Calculated properties

CsCl-type VRu
functional: r2SCAN meta-GGA
atomic volume: 13 A^3/atom
expt.: volume 13.37 Å³/atom (diffraction)

HgBeO2 (P1)
functional: r2SCAN+rVV10
atomic volume: 12 A^3/atom

MgPdBi₂ (#31)
functional: r2SCAN+rVV10
atomic volume: 25 A^3/atom

Sr2RuO5 (C2)
functional: r2SCAN meta-GGA
atomic volume: 13 A^3/atom

TiAuGa (#216)
functional: r2SCAN meta-GGA
atomic volume: 18 A^3/atom

Nb₂Te (#129)
functional: r2SCAN+rVV10
atomic volume: 22 A^3/atom

ZnScNb₂N₅ (#156)
functional: r2SCAN meta-GGA
atomic volume: 12 A^3/atom

MnFeSn₄ (#125)
functional: r2SCAN meta-GGA
atomic volume: 20 A^3/atom